Simulation summary

Task: estimate the PET-OMat, harmonic, on a structure that the potential relaxed and DFT didn't result for potassium sulfate (K2SO4) (Pnma, no. 62) (remark: without LO-TO splitting).
Answer: highest-frequency Γ mode without LO–TO splitting 1096 cm^-1
Experimentally, it has a highest zone-centre phonon of 1146 cm⁻¹ (powder, Raman).

Task: estimate the PBE result for V2GeC MAX phase (remark: without LO-TO splitting).
Answer: highest-frequency Γ mode without LO–TO splitting 673 cm^-1

Q: What does SCAN give for diamond cubic Si (Fd-3m) (remark: without LO-TO splitting)?
A: The highest-frequency Γ mode without LO–TO splitting is 523 cm^-1.
When Si (Fd-3m) is measured, the highest zone-centre phonon is 520 cm⁻¹ (diamond cubic, single crystal, micro-Raman).

Q: What does vdW-DF3-opt2 give for beryllium (Be) (P63/mmc, no. 194) (remark: without LO-TO splitting)?
A: The highest-frequency Γ mode without LO–TO splitting is 697 cm^-1.

Q: What does vdW-DF2 give for chalcopyrite CuGaS2 (I-42d) (remark: without LO-TO splitting)?
A: The highest-frequency Γ mode without LO–TO splitting is 306 cm^-1.
Measurements on it find a highest zone-centre phonon of 372 cm⁻¹ (chalcopyrite, Raman spectroscopy).

Task: estimate the LAK result for rock-salt TiN (Fm-3m) (remark: without LO-TO splitting).
Answer: highest-frequency Γ mode without LO–TO splitting 523 cm^-1

Task: estimate the r2SCAN+U result for perovskite KCuF3 (I4/mcm) (remark: without LO-TO splitting).
Answer: highest-frequency Γ mode without LO–TO splitting 541 cm^-1

Q: What does vdW-DF2 give for anti-ReO3 copper nitride (remark: without LO-TO splitting)?
A: The highest-frequency Γ mode without LO–TO splitting is 542 cm^-1.
When Cu3N (cubic anti-ReO3, Pm-3m) is measured, the highest zone-centre phonon is 629.1 cm⁻¹ (film, FTIR reflectivity and transmissivity).

Task: estimate the r2SCAN-L result for Ta3N5 (Cmcm) (remark: without LO-TO splitting).
Answer: highest-frequency Γ mode without LO–TO splitting 882 cm^-1
When Ta3N5 (orthorhombic Ta3N5, Cmcm) is measured, the highest zone-centre phonon is 910 cm⁻¹ (film, 300 K, Raman spectroscopy).

Task: estimate the r2SCANh result for brucite magnesium hydroxide (P-3m1, no. 164) (remark: without LO-TO splitting).
Answer: highest-frequency Γ mode without LO–TO splitting 3889 cm^-1
As measured, it has a highest zone-centre phonon of 3698 cm⁻¹ (brucite, A2u O-H stretch, IR-active).

Q: What does LAK give for hcp magnesium (P63/mmc, no. 194) (remark: without LO-TO splitting)?
A: The highest-frequency Γ mode without LO–TO splitting is 261 cm^-1.
In experiments on Mg (P63/mmc), the highest zone-centre phonon is 7.23 THz (hcp, 290 K, Γ3+ mode, from force-constant fit to measured phonon data).

Q: What does BEEF-vdW give for rock-salt europium sulfide (remark: without LO-TO splitting)?
A: The highest-frequency Γ mode without LO–TO splitting is 177 cm^-1.
Experimentally, EuS (Fm-3m) has a zone-centre TO phonon of 186.5 cm⁻¹ (cubic, 2 K, IR measurement).